First-principles data

Within r2SCAN+D4, Cs3AgAuCl2Br3 (space group I4mm) is found to have a mh* (harmonic average over directions) of 2.559 m_0 and a highest phonon frequency at q = 0 for the cell used in the calculation of 193.8 cm^-1.
Within MS2, VCu (space group P4/mmm) (remark: doubtful: it relaxed to a cell whose proportions differ from the given one's by over 8%) is found to have a N(E) within ~0.2 eV of EF of 1.123 states/eV per atom and a ⟨vF⟩ of 3.669 10⁵ m/s.
HSbS₂ (space group C2/m) (+0.8% biaxial strain in the (010) plane) was studied in HSE06+D3(BJ), where its computed electronic band gap equals 1.9 eV.
Within DFT (PBEsol), CoCuSn₂ (space group P3̄m1) is found to have a formation energy per atom of -0.1 eV atom⁻¹.
Within r2SCAN+D3(BJ), TiSnPtS₆ (space group P3m1) is found to have a unit cell dimension a of 3.542 Å, a unit-cell edge length c of 16.90 Å, a mass density of 5.010 g/cm3, a ⟨dNN⟩ of 2.458 Å, a shortest S nearest-neighbour distance of 2.386 Å and a maximum first-shell S–neighbour separation r_max of 2.538 Å.
Within r2SCAN-L, AlPSSe₃ (space group P1) is found to have a formation energy per atom of -0.5 eV atom⁻¹.
AuBiTe₂ (space group R3̄m) was studied in rev-vdW-DF2, where its formation energy per atom equals -0.1 eV atom⁻¹.
Within PET-OMat-S (machine-learned potential), SnS₃ (space group P4/mmm) (remark: without LO-TO splitting) is found to have a maximum zone-center phonon frequency (no LO-TO splitting) of 251 cm^-1.
Within PET-OMat-S (machine-learned potential), FeIn₃ (space group P4₂/mnm) is found to have a B0 of 76 GPa.
Within SOGGA11, CaMo₂O₄ (space group I4₁/amd) (+2.4% uniaxial strain along [100]) is found to have a largest on-site spin moment of 1.243 μ_B, an E(ε) − E(0) of 5.563 meV/atom and a uniaxial stress (tension positive) of 7.006 GPa.
Within GFN1-xTB (tight binding), GeSi₅C₆ (space group Pmm2) is found to have a mean atomic volume of 11 Å^3/atom.
Within DFT (PBEsol), W2Ru6AlGa3 (space group I4mm) is found to have a N(E) within ~0.4 eV of EF of 0.568 states/eV per atom and a highest phonon frequency at q = 0 for the cell used in the calculation of 322.3 cm^-1.
InGa₂AlSb₂As₂ (space group Cm) (-1% uniaxial strain along [001]) was studied in HSE06 hybrid DFT, where its maximum first-shell Al–neighbour separation r_max equals 2.654 Å and its average transverse strain equals 0.247 %.
H4SnN2F2 (space group C2/m) was studied in DFT-LDA, where its formation energy per atom equals -1.4 eV atom⁻¹.
Within r2SCAN meta-GGA, Rb₂Be₂Br₅Cl (space group Cm) is found to have a computed electronic band gap of 5.0 eV.
Within GFN1-xTB (tight binding), Bi₄Se₂S (space group R3̄m) (at 1.5 GPa) (remark: without LO-TO splitting) is found to have a maximum zone-center phonon frequency (no LO-TO splitting) of 290 cm^-1.
Ta2CB (space group P-6m2) was studied in AM05, where its formation energy per atom equals -0.3 eV atom⁻¹.
Ga4BiSb3 (space group P-43m) was studied in r2SCAN meta-GGA, where its N(E) within ~0.4 eV of EF equals 0.037 states/eV per atom, its highest phonon frequency at q = 0 for the cell used in the calculation equals 214.6 cm^-1 and its mixing energy relative to GaSb and GaBi in the F4̄3m structure equals 5.667 meV/atom.
Within HSE06 hybrid DFT, ordered Sn₀.₂₅Ge₀.₇₅O (space group R3) is found to have a mean atomic volume of 15 Å^3/atom.
MgCd₂S₃ (space group P3m1) (-2% biaxial strain in the (0001) plane) was studied in HISS, where its computed min. direct gap equals 2.937 eV.
In the lab, unstrained BaTiO3 (R3m) shows a highest zone-centre phonon of 522 cm⁻¹ (single crystal, Raman scattering). rhombohedral BaTiO3 (space group R3m) (+2.25% uniaxial strain along [11-20]) was studied in r2SCAN meta-GGA (remark: without LO-TO splitting), where its maximum zone-center phonon frequency (no LO-TO splitting) equals 550 cm^-1.
LiTaSe₃ (space group R3c) was studied in SCAN+rVV10, where its mean atomic volume equals 22 Å^3/atom.
InGa₃P₂Sb₂ (space group R3m) was studied in DFT-LDA, where its elastic constant C44 equals 29.13 GPa, its Poisson's ratio (Hill) equals 0.267, its Vickers hardness predicted by an empirical model equals 5.253 GPa, its polycrystalline longitudinal sound velocity equals 4.570 km s⁻¹, its polycrystalline shear wave velocity equals 2.578 km s⁻¹ and its elastic-constant Debye temperature TD equals 292.1 K.
In experiments on unstrained SiO2 (phase not stated), the band gap is 9.0 eV (indirect). coesite (silica) (+0.5% biaxial strain in the (010) plane) was studied in rev-vdW-DF2, where its computed electronic band gap equals 5.7 eV.
Within DFT (PBEsol), Bi₂ScAlO₆ (space group R3) (+1.5% biaxial strain in the (0001) plane) is found to have an E(ε) − E(0) of 5.587 meV/atom and an average in-plane stress (σxx + σyy)/2 (tensile > 0) of 4.776 GPa.
Experimentally, HgMoO4 (C2/c) has a = 11.282, b = 6.055, c = 5.154 Å (structure determination, on the paper's own axes). HgMoO₄ (mercury(II) molybdate) (space group C2/c) (+2.4% biaxial strain in the (100) plane) was studied in r2SCAN meta-GGA, where its b equals 6.283 Å, its unit-cell edge length c equals 5.262 Å, its mass density equals 7.024 g/cm3, its ⟨dNN⟩ equals 1.846 Å, its shortest Mo nearest-neighbour distance equals 1.718 Å and its maximum first-shell Mo–neighbour separation r_max equals 1.945 Å.
Within r2SCAN+SOC, HfWSi₂C₄ (space group P3m1) is found to have a mean atomic volume of 12 Å^3/atom.
CsRbWF₆ (space group P3m1) was studied in DFT (PBEsol), where its B0 equals 24 GPa.
KYIn₂Br₆ (space group R3) was studied in DFT (PBEsol), where its min. optical phonon freq. at Γ (imag. as negative) equals 34.11 cm^-1, its direction-averaged optical dielectric constant equals 3.878, its n∞ (orientational average) equals 1.969 and its birefringence (ne − no) equals -0.053.
AgCuIn₄ (space group P4/mmm) was studied in rMGGAC, where its N(E) within ~0.2 eV of EF equals 0.326 states/eV per atom.
Ti₂InS (space group R3m) was studied in BLYP, where its formation energy per atom equals -0.7 eV atom⁻¹.
SnGeSTe (space group Pmn2₁) was studied in DFT-LDA (remark: doubtful: the gap is so narrow that the bands may be inverted), where its mh* (harmonic average over directions) equals 0.210 m_0.